DFT results

When Pb₆SSe₄Te (space group P3m1) is calculated with DFT (PBEsol), the V/N is 29 A^3/atom. When BiSbSi2O7 (space group C2) is calculated with vdW-DF-cx, the V/N is 14 A^3/atom. We ran DFT (PBEsol) on lanthanum gold zinc silicide (LaAuZn₂Si) (space group Imm2) (-2.4% uniaxial strain along [100]) and found that its electronic DOS in a window of about ±0.2 eV centered on the Fermi energy is 0.349 states/eV per atom, its E(ε) − E(0) is 3.124 meV/atom and its axial stress under uniaxial loading (tensile positive) is -2.402 GPa. When zirconium tungsten titanium carbide (ZrW₂TiC₄) (space group C2/m) (+1.6% biaxial strain in the (001) plane) is calculated with r2SCAN meta-GGA, the largest Ti–ligand distance in the first coordination shell is 2.232 angstrom and the strain along the (001) plane normal is -1.147 %. We ran PBEsol+SOC on VPd6In (space group P4/mmm) (at 10 GPa) and found that its electronic DOS in a window of about ±0.2 eV centered on the Fermi energy is 0.545 states/eV per atom, its max. atomic spin moment ms is 0.297 Bohr magnetons and its maximum absolute site-resolved orbital moment m_orb is 0.004 Bohr magnetons. When ReRuFeAl intermetallic (space group F4̄3m) is calculated with optPBE-vdW, the ΔHf is -0.1 eV per atom. When Zn2VSe4 (space group I-4) (+2.4% biaxial strain in the (001) plane) is calculated with DFT (PBEsol), the net spin moment is 0.1 μB/atom. We ran DFT-LDA on LaPt₂Al₂ intermetallic (space group P4/nmm) and found that its electronic DOS in a window of about ±0.2 eV centered on the Fermi energy is 0.778 states/eV per atom. When barium magnesium fluoride (space group Cmcm) (+3% uniaxial strain along [010], other dimensions held) is calculated with SCAN0, the computed band gap is 10.2 eV. Measurements on unstrained BaMgF4 (Cmc21) find an optical gap of 9.5 eV (absorption onset from transmission and excitation spectra). When manganese cobalt phosphide (MnCoP) (space group P6̄2m) is calculated with optB88-vdW, the net spin moment is 1.0 μB/atom. In experiments on MnCoP (Pnma), the saturation moment per atom is 1 μB (approximate). We ran r2SCAN meta-GGA on H4Pb2CuO4Br2 (space group P4mm) and found that its density is 5.703 g cm⁻³, its mean NN distance is 1.534 angstrom, its lattice parameter a is 5.941 angstrom, its c is 5.822 angstrom and its mean first-shell distance at the Br site is 2.555 angstrom. We ran DSH on C7H3ClN2O2 (space group P-1) (at 3 GPa) and found that its computed band gap is 4.9 eV.